{"formula": "tetragonal Sr2CdH6", "sg": "I4/mmm", "case": "constrained to the Ba2CdH6 lattice", "xc": "DFT-LDA", "theoretical smallest direct gap [eV]": 2.178}
{"formula": "triclinic C22H12N2O2S", "sg": "P-1", "case": "at p = 3 GPa", "xc": "rev-vdW-DF2", "theoretical E_g [eV]": 0.6}
{"formula": "tetragonal Ca2FeO3Cl", "sg": "P4/nmm", "case": "under biaxial strain of -1% in the (001) plane", "xc": "DFT (PBEsol)", "D(E) averaged from about 0.4 eV below to about 0.4 eV above E_F [states/eV per atom]": 0.406, "near-E_F spin polarization [%]": -65.18, "largest local magnetic moment (spin contribution) [μ_B]": 3.225, "E(ε) − E(0) [meV atom⁻¹]": 2.068, "half-trace of the in-plane stress tensor (compression negative) [GPa]": -1.461, "experimental value": "Ca2FeO3Cl (P4/nmm): ordered moment = 3.89 μB (for Fe, at 4 K, by neutron diffraction, on a powder)"}
{"formula": "orthorhombic Ni2AgCu5", "sg": "Pmm2", "xc": "HISS", "theoretical E_g [eV]": 0.0}
{"formula": "monoclinic ZrSeTe", "sg": "P2_1/m", "xc": "PET-MAD-S 1.6 (machine-learned potential)", "remark": "doubtful: it includes the strain energy of another functional's geometry", "energy per atom referenced to the P1 structure [meV atom⁻¹]": -2.37}
{"formula": "monoclinic InGaAlSb3", "sg": "Cm", "case": "ε_[001] = -1.5%, uniaxial", "xc": "WC", "remark": "doubtful: the result may owe much to the strain of another method's geometry", "theoretical smallest direct gap [eV]": 0.237}
{"formula": "tetragonal HgHF", "sg": "P4/nmm", "xc": "r2SCAN meta-GGA", "mass density [g cm⁻³]": 9.968, "nearest-neighbor distance averaged over all atoms [Å]": 2.251, "cell length a [Å]": 3.839, "cell length c [Å]": 4.987, "⟨d_NN⟩ (Hg site, 8-fold coordination) [Å]": 2.300}
{"formula": "tetragonal Hf2ZrMoO8", "sg": "P-42m", "xc": "DFT (PBEsol)", "remark": "doubtful", "m_h* (harmonic average over directions) [mₑ]": 1.340}
{"formula": "CdCoOS", "sg": "P4/nmm", "xc": "v2-sregTM", "D(E) averaged from about 0.2 eV below to about 0.2 eV above E_F [states/eV per atom]": 0.349, "near-E_F spin polarization [%]": -20.57, "largest local magnetic moment (spin contribution) [μ_B]": 2.084}
{"formula": "rhombohedral ZrIrNiSn", "sg": "R3m", "case": "ε_[11-20] = +1.2%, uniaxial", "xc": "vdW-DF-cx", "D(E) averaged from about 0.2 eV below to about 0.2 eV above E_F [states/eV per atom]": 0.771, "mean Fermi velocity ⟨v_F⟩ [10⁵ m/s]": 3.004}
{"formula": "monoclinic HfSn2Te6", "sg": "C2/m", "case": "ε_[001] = -0.5%, uniaxial", "xc": "r2SCAN+D3(BJ)", "atomic volume [Å³ per atom]": 32}
{"formula": "C13H11Br2N2Sb", "sg": "Cm", "xc": "r2SCAN meta-GGA", "remark": "doubtful: two programs disagree under PBEsol", "cell length a [Å]": 8.018, "cell length c [Å]": 5.747, "experimental value": "a = 7.781, b = 16.546, c = 5.573 Å (single crystal, 120 K, single-crystal X-ray diffraction, on the paper's own axes)"}
{"formula": "Zn2SiS4", "sg": "I-42d", "xc": "SevenNet-0 (machine-learned potential)", "elastic stiffness constant C44 [GPa]": 26.14, "VRH Poisson's ratio": 0.309}
{"formula": "trigonal HfNbS3Te", "sg": "P3m1", "case": "ε_[1-100] = +1.5%, uniaxial", "xc": "r2SCAN+rVV10", "atomic volume [Å³ per atom]": 23}
{"formula": "tetragonal Nb2Co2SiGe", "sg": "P-4m2", "case": "ε_[001] = +1.2%, uniaxial", "xc": "MS-PBEl", "atomic volume [Å³ per atom]": 15}
{"formula": "cubic Mg4La4Zn3CdIn4", "sg": "P-43m", "xc": "r2SCAN meta-GGA", "bulk modulus B_0 [GPa]": 51}
{"formula": "tetragonal Nb5Mo", "sg": "P4/mmm", "case": "sheared by +1.8% between the [001] and [110] axes", "xc": "OFR2", "D(E) averaged from about 0.2 eV below to about 0.2 eV above E_F [states/eV per atom]": 1.178, "E(ε) − E(0) [meV atom⁻¹]": 0.362, "shearing stress [GPa]": 0.471}
{"formula": "Pt4MgGa5", "sg": "Cm", "case": "+1% uniaxial strain along [001]", "xc": "HSEsol", "theoretical E_g [eV]": 0.0}
{"formula": "orthorhombic silicon carbide (SiC)", "sg": "Pnnm", "xc": "SevenNet-0 (machine-learned potential)", "bulk modulus B_0 [GPa]": 163, "experimental value": "SiC (β (cubic), F-43m): bulk modulus = 224 GPa"}
{"formula": "tetragonal ZrTaRu2", "sg": "P4/mmm", "case": "ε_[100] = +1.2%, uniaxial", "xc": "HSE06 hybrid DFT", "D(E) averaged from about 0.2 eV below to about 0.2 eV above E_F [states/eV per atom]": 0.607, "mean Fermi velocity ⟨v_F⟩ [10⁵ m/s]": 4.413, "E(ε) − E(0) [meV atom⁻¹]": 3.080, "stress along the uniaxial loading direction (positive for tension) [GPa]": 4.426}
{"formula": "orthorhombic MgPt2Si2", "sg": "Cmcm", "xc": "MACE-MPA-0 (machine-learned potential)", "Voigt–Reuss–Hill shear modulus [GPa]": 37.50, "Hill-averaged Young's modulus [GPa]": 103.4, "maximum phonon frequency at Γ (simulation cell) [cm^-1]": 386.4, "VRH Poisson's ratio": 0.379, "v_L (polycrystal) [km s⁻¹]": 4.540, "shear sound speed (polycrystalline) [km s⁻¹]": 2.005}
{"formula": "monoclinic NiSn", "sg": "C2/m", "xc": "optB86b-vdW", "atomic volume [Å³ per atom]": 17, "experimental value": "NiSn (P63/mmc): volume = 18.18 Å³/atom (diffraction)"}
{"formula": "cubic LiNbIrTl", "sg": "F-43m", "xc": "vdW-DF-C09", "bulk modulus B_0 [GPa]": 166}
{"formula": "orthorhombic Mg4Sn3", "sg": "Immm", "case": "at p = 0.5 GPa", "xc": "HSE06 hybrid DFT", "atomic volume [Å³ per atom]": 23}